DFT results

At the DFT-r2SCAN level, monoclinic GaNbO3 (C2/m) shows an average volume per atom of 12 A^3/atom. At the DFT-r2SCAN level, monoclinic RbCe3HgO7 (C2/m) shows an average volume per atom of 17 A^3/atom. At the DFT-r2SCAN level, tetragonal W4B (P-4m2) shows an average volume per atom of 14 A^3/atom. According to r²SCAN+D4, monoclinic bismuth triselenide (C2/m) (no spin) has an average volume per atom of 30 A^3/atom. In experiments on Bi2Se3 (R-3m), the volume is 28.38 Å³/atom (diffraction). According to r²SCAN+rVV10, monoclinic TiMn3RuP4 (P21/m) has an average volume per atom of 13 A^3/atom. According to DFT-r2SCAN, orthorhombic RuNb2O5 (Cmcm) has an average volume per atom of 12 A^3/atom. At the HSE06+D3 level, orthorhombic CHPNF5 (Pnma) shows an average volume per atom of 15 A^3/atom. At the DFT-HSE06 level, monoclinic In2MoO5 (C2/c) shows an average volume per atom of 13 A^3/atom. According to r²SCAN+rVV10, orthorhombic OsSbTe (Pbca) has an average volume per atom of 22 A^3/atom. At the DFT-r2SCAN level, rhombohedral Cu2Ga5O2N (R3m) shows an average volume per atom of 13 A^3/atom. According to r²SCAN+rVV10, rhombohedral LiMoAsS (R3m) has an average volume per atom of 16 A^3/atom. At the DFT-r2SCAN level, orthorhombic TiCo5Bi (Pmmn) shows an average volume per atom of 15 A^3/atom. At the DFT-r2SCAN level, orthorhombic trizirconium tetranitride (Cmcm) (no spin) shows an average volume per atom of 12 A^3/atom. In the lab, Zr3N4 (I-43d) shows a volume of 10.94 Å³/atom (diffraction). According to DFT-r2SCAN, orthorhombic Ge3Si (Pmna) has an average volume per atom of 22 A^3/atom. According to r²SCAN+rVV10, tetragonal Y3O3TeCl (P4mm) has an average volume per atom of 19 A^3/atom. At the DFT-r2SCAN level, tetragonal ScNb3C3 (P42/mnm) shows an average volume per atom of 13 A^3/atom.